First-principles data

Crystal & Space group & System & experiment & Functional & Result \\
\hline
ordered Ga$_{0.75}$Al$_{0.25}$As$_{0.75}$Sb$_{0.25}$ & R3m & (0001) biaxial strain, ε = -1.2% & - & r²SCAN & calculated direct band gap 0.321 eV \\
Cd2Zn2S3Se & P3m1 & on the lattice of Mg2Zn2S3Se & - & HSE03 & calculated direct band gap 2.329 eV \\
cubic Bi$_2$Sn$_2$O$_7$ & - & - & - & M08-SO & calculated direct band gap 6.640 eV; median of the optical transition energies 10.34 eV \\
MgPb$_2$SSe$_2$ & Cmc2$_1$ & - & - & TM & calculated direct band gap 1.153 eV \\
InHCl$_2$ & P2$_1$/m & - & - & HSE & calculated direct band gap 3.215 eV \\
LiGaTe$_2$ & I4/mcm & - & LiGaTe2 (chalcopyrite, I-42d): band gap = 2.41 eV (single crystal, 298 K) & HSE & calculated direct band gap 0.829 eV \\
BeCdSnO$_4$ & I$\bar{4}$ & - & - & GGA-PBEsol & calculated direct band gap 1.571 eV \\
BiAs$_3$Te$_6$ & P2$_1$/m & - & - & HSEsol & calculated direct band gap 0.887 eV \\
Sc$_2$S$_3$ & Fddd & ε = +1.6% along [001], all other strain components zero & unstrained Sc2S3 (Fddd): band gap = 2.78 eV & LC-ωPBE & calculated direct band gap 6.803 eV \\
CO$_2$ phase III & - & at 8 GPa & - & HISS & calculated direct band gap 10.21 eV; hole conductivity effective mass (directional harmonic mean) 1.816 m0 \\
AlCuSSe & C2/m & - & - & HSE & calculated direct band gap 2.011 eV \\
GaB$_4$As$_3$PSb & P1 & - & - & r2SCAN0 & calculated direct band gap 3.202 eV \\
ordered KTa$_{0.5}$Nb$_{0.5}$O$_3$ & Fm$\bar{3}$m & - & - & GGA-PBEsol & calculated direct band gap 1.797 eV \\
AgNa$_2$VSe$_4$ & I$\bar{4}$2m & - & - & r²SCAN & calculated direct band gap 0.685 eV \\
ordered Ag$_2$GeS$_2$Te$_{0.5}$Se$_{0.5}$ & Cm & (001) biaxial strain, ε = +1% & - & HSE & calculated direct band gap 1.430 eV \\
rock-salt CdS & - & (110) biaxial strain, ε = -3% & unstrained CdS (P63mc): band gap = 2.4 eV (bulk) & HSE & calculated direct band gap 2.665 eV; E$_{strain}$ 17.31 meV per atom; mean in-plane normal stress in the tension-positive convention -4.463 GPa \\
Al$_6$GaP$_4$As$_3$ & R3m & - & - & B1WC & calculated direct band gap 2.640 eV \\
C$_4$F$_{12}$O$_5$Sb$_2$ & C2/c & at 2 GPa & - & HSE06+D3(BJ) & calculated direct band gap 6.271 eV \\
CuBiW$_2$O$_8$ & P1 & at 10 GPa & CuBiW2O8 (P1) at ambient pressure: smallest direct gap = 1.91 eV (powder, UV-visible absorption) & GW (G0W0 from r2SCAN) & calculated direct band gap 0.844 eV \\
CsCaBi & P4/nmm & at 3 GPa & - & LDA & calculated direct band gap 1.339 eV \\
BaAu$_2$HfS$_4$ & I222 & lattice parameters set to BaAu$_2$HfSe$_4$ values & - & B1WC & calculated direct band gap 2.941 eV \\
Ga$_8$N$_2$AsP$_3$Sb$_2$ & C2 & - & - & HSE & calculated direct band gap 1.543 eV; median of the optical transition energies 4.759 eV \\
Ca$_3$GeO & Imma & +2.25% axial strain in the [010] direction & unstrained Ca3GeO (Imma): band gap = 0.8 eV (powder, diffuse reflectance) & r²SCAN & calculated direct band gap 0.294 eV \\
CdZnAsH & R-3m & - & - & HSE & calculated direct band gap 1.784 eV \\